DFT results

Calculations on Ni2SeO [P4/mmm] with PBE yield a density of states within about 0.2 eV of the Fermi level of 0.813 states/eV per atom, a mean Fermi velocity of 4.408 10⁵ m/s, a spin polarisation near the Fermi level of -20.37 % and a largest spin moment on one atom of 0.904 μB.
With PBE, we obtain for Cs2O [R-3m] (remark: doubtful) a mean electronic relative permittivity of 4.604 and a long-wavelength refractive index (mean over directions) of 2.146.
Calculations on h-BN [P63/mmc] with rev-vdW-DF2 yield a theoretical band gap of 3.48 eV. Experiment gives it a band gap of 6.4 eV (hexagonal, approximate).
With HSE06@PBE, we obtain for LiBO2 [P21/c] ((001) biaxial strain, ε_∥ = -1.5%, ε_⊥ = 0) a theoretical smallest direct gap of 7.606 eV. When unstrained LiBO2 (P21/c) is measured, the optical gap is 7.56 eV (vacuum-UV transmission cutoff).
With HSE06, we obtain for Gd3La3Ga2O10 [Fmm2] a largest spin moment on one atom of 6.859 μB.
With GLLB-SC, we obtain for WMo3S2Se6 [Cm] a theoretical band gap of 1.30 eV.
Calculations on Ge2Si5C5 [P3m1] (at a pressure of 2 GPa) with LDA yield a density of states within about 0.4 eV of the Fermi level of 0.208 states/eV per atom.
Calculations on BaTi2O5 [C2] with PBE0 yield a theoretical band gap of 4.32 eV. Measurements on BaTi2O5 (C2) find a band gap of 3.4 eV (single crystal, optical absorption edge).
Calculations on NaO [Immm] ((010) biaxial strain, ε_∥ = -3.6%, ε_⊥ = 0) with PBEsol yield a hole mass (harmonic mean over directions) of 2.619 m_e.
With PBE, we obtain for Li4AgBr5 [I4/mmm] (at a pressure of 0.5 GPa) a hole mass (harmonic mean over directions) of 0.511 m_e.
Calculations on an atomically thin sheet of MgCdBr4 with PBE0 yield an electron affinity of 2.83 eV.
Calculations on Sb4S3Se3 [Pm] with PBE+D3(BJ) yield a hole mass (harmonic mean over directions) of 0.546 m_e.
With PBEsol, we obtain for BaSrHfZrO6 [R-3m] (under uniaxial strain of -1% in the [1-100] direction) a mean transverse strain of 0.269 %.
With PET-OMat-S (machine-learned potential), we obtain for MoWO5 [Amm2] a bulk modulus of 175 GPa.
With PBEsol, we obtain for TlInTe5 [C2] a volume of 33.4 Å³ per atom.
Calculations on HfZrO4 [P-4m2] (-1% equibiaxial strain in (001)) with MACE-MPA-0 (machine-learned potential) yield an energy relative to the unstrained cell of 3.947 meV/atom and a mean in-plane stress, positive in tension of -5.558 GPa.
Calculations on zincblende ZnSe with SevenNet-l3i5 (machine-learned potential) (remark: without LO-TO splitting) yield a top optical phonon of 186 cm⁻¹. When ZnSe (F-43m) is measured, the highest zone-centre phonon is 205 cm⁻¹ (zinc blende, powder, 300 K, Raman scattering).
Calculations on marcasite FeTe2 [Pnnm] (under uniaxial strain of -1% in the [010] direction) with PBE yield a lattice constant a of 5.270 Å, a lattice constant b of 6.195 Å, a lattice constant c of 3.898 Å, a density of 8.117 g/cm³, a mean distance to the nearest neighbour of 2.542 Å and a shortest distance from Te to its first shell of neighbours of 2.542 Å. Experimentally, FeTe2 (ε, oP6, Pnnm) has a = 5.26 Å (on the paper's own axes). Experimentally, unstrained FeTe2 (frohbergite, Pnnm) has a density of 8.094 g/cm³ (X-ray).
With PBE, we obtain for GeSiO4 [P2] an energy of formation of -2.19 eV per atom.
Calculations on fluorite-type PtAl2 with PET-OMat-S (machine-learned potential) yield a shear modulus (Hill average) of 20.02 GPa, a Young's modulus (Hill average) of 57.17 GPa, an elastic constant C11 of 151.0 GPa, an elastic constant C12 of 122.7 GPa, an elastic constant C44 of 25.26 GPa and a Poisson's ratio (Hill average) of 0.428.
Calculations on Ni2GeSi [Pmn21] (+1% biaxial strain in the (001) plane) with PBEsol yield a density of states within about 0.2 eV of the Fermi level of 0.275 states/eV per atom and a mean in-plane stress, positive in tension of 2.483 GPa.
Calculations on Cd3HgSTe3 [Ima2] with MACE-MPA-0 (machine-learned potential) yield a bulk modulus of 36 GPa.
With SCAN, we obtain for LiPdCd2 [Fm-3m] (at a pressure of 5 GPa) a volume of 16.0 Å³ per atom.
With rVV10, we obtain for W3MoSe8 [P-6m2] a volume of 21.4 Å³ per atom.
Calculations on Ga2AlN3 [P3m1] (P3m1-ordered, unlike-pair fraction 33%) with GW (G₀W₀@PBEsol) yield a theoretical smallest direct gap of 3.777 eV. Experimentally, Ga2AlN3 (alloy, P63mc) has a band gap of 4.09 eV (film, photoluminescence peak).
Calculations on rhombohedral GeTe with PBEsol yield a lattice constant a of 4.163 Å, a lattice constant c of 10.48 Å, a density of 6.338 g/cm³, a mean distance to the nearest neighbour of 2.829 Å, a shortest distance from Te to its first shell of neighbours of 2.829 Å and a longest distance from Te to its first shell of neighbours of 3.129 Å. Experimentally, it has a = 4.16, c = 10.677 Å (powder XRD) and a density of 6.14 g/cm³.
With PBEsol, we obtain for InGa5N6 [Cm] (+0.5% biaxial strain in the (001) plane) a hole mass (harmonic mean over directions) of 0.386 m_e, an energy relative to the unstrained cell of 0.542 meV/atom and a mean in-plane stress, positive in tension of 1.529 GPa.
With PBE, we obtain for ScLuAl2O6 [I-42m] a hole mass (harmonic mean over directions) of 1.086 m_e.
With LDA, we obtain for Co3NiSi4 [R3] (-1.2% uniaxial strain along [0001]) a mean transverse strain of 0.344 %.
Calculations on SiC [P63/mmc] with revPBE (remark: doubtful: it includes the strain energy of another functional's geometry) yield an energy relative to the P63mc structure of 790.2 meV/atom.
Calculations on CdZrO3 [R3c] with MACE-MPA-0 (machine-learned potential) (remark: without LO-TO splitting) yield a top optical phonon of 701 cm⁻¹.
With PBE+U, we obtain for Eu2Au2Al [P4/mbm] a volume of 26.2 Å³ per atom.